Simulation summary

* CdZn15 [P-6m2]: r2SCAN+rVV10 volume per atom 14.6 A^3/atom
* Rb2Mg7Mo12O32 [R-3m]: r2SCAN volume per atom 12.0 A^3/atom
* Hf12Pb5B6Bi4 [P-62m]: PBEsol volume per atom 20.8 A^3/atom
* Gd3Cu2Al3O12 [Ia-3d]: r2SCAN+U volume per atom 11.4 A^3/atom
* BaHgSe2 [Pca21]: r2SCAN+rVV10 volume per atom 30.9 A^3/atom; vs experiment: BaHgSe2 (Pmc21): volume 30.76 Å³/atom (153 K, diffraction)
* In5Ga2Al5TeS17 [P1]: HSE06 volume per atom 24.2 A^3/atom
* potassium zirconate (K2ZrO3) [Pnma]: r2SCAN volume per atom 17.8 A^3/atom; vs experiment: volume 18.20 Å³/atom (diffraction)
* GaAl3P4 [Pmn2_1]: r2SCAN+rVV10 volume per atom 20.3 A^3/atom
* CsMg4B3N6 [P-1]: r2SCAN volume per atom 15.9 A^3/atom
* BiSnNb2S4 [P-3m1], ISPIN = 1: r2SCAN+rVV10 volume per atom 21.0 A^3/atom
* Fe3O2(BO3) ludwigite [Pbam]: r2SCAN+U volume per atom 10.0 A^3/atom; vs experiment: volume 10.14 Å³/atom (diffraction)
* CuInGeS4 [I-4]: r2SCAN+rVV10 volume per atom 21.2 A^3/atom